Simulation summary

With B1WC, we obtain for Ag2Te in Cmcm a calculated minimum direct band gap of 1.178 eV. With GFN1-xTB (tight binding), we obtain for monoclinic WMoSSe3 in Pm (+1.6% [010] uniaxial strain) (remark: doubtful: it relaxed to a cell whose proportions differ from the given one's by over 8%) a calculated minimum direct band gap of 1.448 eV. With HSE06+D3, we obtain for orthorhombic N3Cl in Cmc2_1 (at 4 GPa) a calculated minimum direct band gap of 3.547 eV and a hole conductivity effective mass (directional harmonic mean) of 5.368 m0. With GW (G0W0 from r2SCAN), we obtain for rhombohedral Ga4B3As7 in R3m (under biaxial strain of -1% in the (0001) plane) a calculated minimum direct band gap of 1.087 eV. Calculations on tetragonal Cs2AgAuCl6 in I4/mmm (+0.8% [001] uniaxial strain) with optB88-vdW yield a calculated minimum direct band gap of 0.619 eV. With evGW0@r2SCAN, we obtain for InAlSe2 in I-42d a calculated minimum direct band gap of 2.734 eV. Calculations on monoclinic C6I6 in P2_1/c with GW (G0W0 from r2SCAN) yield a calculated minimum direct band gap of 3.109 eV. With PBEsol0, we obtain for rhombohedral CsIn4I5 in R-3m a calculated minimum direct band gap of 2.501 eV, an arithmetic mean of the Voigt and Reuss shear moduli of 6.10 GPa, a Young's modulus E in the Hill approximation of 16.22 GPa, an elastic constant C11 of 23.74 GPa, an elastic constant C12 of 9.01 GPa and an elastic constant C13 of 14.24 GPa. With HSE06, we obtain for Sr4Ti3O10 in I4/mmm (at 6 GPa) a calculated minimum direct band gap of 3.719 eV. Calculations on NaCd2InS4 in I-42m (on the lattice of AgCd2InS4) with HSE06 yield a calculated minimum direct band gap of 2.720 eV. Measurements on C2H5NO2 (P31) at ambient pressure find an optical gap of 4.86 eV (UV-vis transmission). Calculations on trigonal C2H5NO2 in P3_1 (at 4 GPa) with HSE06+D3 yield a calculated minimum direct band gap of 6.893 eV. With HSE06, we obtain for trigonal LaLiCdAs2 in P3m1 a calculated minimum direct band gap of 1.584 eV and a hole conductivity effective mass (directional harmonic mean) of 0.224 m0. With HSE06, we obtain for Ge6Se5Te in C2/m a calculated minimum direct band gap of 0.317 eV. Calculations on monoclinic Cu2HfSSe2 in C2/m (+1.2% [010] uniaxial strain) with PBEsol yield a calculated minimum direct band gap of 0.693 eV. Calculations on monoclinic PbMgSe2 in C2/m with LDA yield a calculated minimum direct band gap of 1.531 eV. Calculations on tetragonal TaVP2O10 in P4mm (at 4 GPa) with HSE06 yield a calculated minimum direct band gap of 3.193 eV and a median of the energy distribution of optical transitions of 9.354 eV. With r2SCAN+D3(BJ), we obtain for triclinic C20H16 in P-1 (at 3 GPa) (remark: doubtful: the cell isn't fully relaxed) a calculated minimum direct band gap of 2.890 eV. With HSE06, we obtain for tetragonal BaSrLi2S2F2 in P4mm a calculated minimum direct band gap of 4.576 eV. Calculations on tetragonal BeMnS2 in I-42d with RS-DDH yield a calculated minimum direct band gap of 3.828 eV, a max. atomic spin moment m_s of 4.362 Bohr magnetons and a median of the energy distribution of optical transitions of 8.290 eV. With HSEsol, we obtain for tetragonal Mg2Ti2Ir2InAl in P-4m2 a calculated minimum direct band gap of 1.529 eV and a median of the energy distribution of optical transitions of 3.220 eV. With PBEsol, we obtain for tetragonal CsNa2PO4 in I-42m a calculated minimum direct band gap of 4.017 eV. Calculations on rhombohedral COS in R3m (at 8 GPa) with DD-r2SCANH yield a calculated minimum direct band gap of 6.593 eV. With HSE06, we obtain for tetragonal CdZn4O5 in I4/mmm (biaxially strained by +2% in the (001) plane, cell otherwise fixed) a calculated minimum direct band gap of 2.782 eV. Calculations on triclinic C32H30O8S2 in P-1 (at 1 GPa) with HISS yield a calculated minimum direct band gap of 1.283 eV and a hole conductivity effective mass (directional harmonic mean) of 5.724 m0. Calculations on monoclinic Ga3Al3Sb2PAs3 in Cm with PBEsol0 yield a calculated minimum direct band gap of 2.445 eV. In experiments on unstrained InN (zincblende, F-43m), the band gap is 0.61 eV (direct). Calculations on cubic InN in F-43m (sheared by +4.5% between the [110] and [001] axes) with HSEsol yield a calculated minimum direct band gap of 0.441 eV, an energy relative to the unstrained structure of 9.668 meV per atom and a shear stress τ of 4.401 GPa. When unstrained AgAlSe2 (chalcopyrite, I-42d) is measured, the band gap is 2.55 eV. With HSE03, we obtain for chalcopyrite AgAlSe2 in I-42d (-0.5% uniaxial strain along [001]) a calculated minimum direct band gap of 2.126 eV and a median of the energy distribution of optical transitions of 6.264 eV. With PBEsol, we obtain for orthorhombic K2O in Pnma a calculated minimum direct band gap of 2.260 eV. Experiment gives BaSi2 (Pnma) a smallest direct gap of 1.39 eV (film, 500 nm, 295 K, direct absorption edge from photocurrent spectrum). Calculations on orthorhombic BaSi2 (under biaxial strain of -1.5% in the (010) plane) with B1WC yield a calculated minimum direct band gap of 1.532 eV. Experiment gives BaF2 (fluorite, Fm-3m) a smallest direct gap of 11.0 eV (single crystal, Γ15-Γ1 interband transition, above exciton peak, reflection spectra). Calculations on hexagonal BaF2 with EV93 yield a calculated minimum direct band gap of 6.478 eV. Calculations on MoCo2NiSi5 in Cm with HSE06 (remark: doubtful) yield a calculated minimum direct band gap of 0.922 eV. With evGW@r2SCAN, we obtain for monoclinic KrF3 in P2_1/c (at 1 GPa) a calculated minimum direct band gap of 7.993 eV.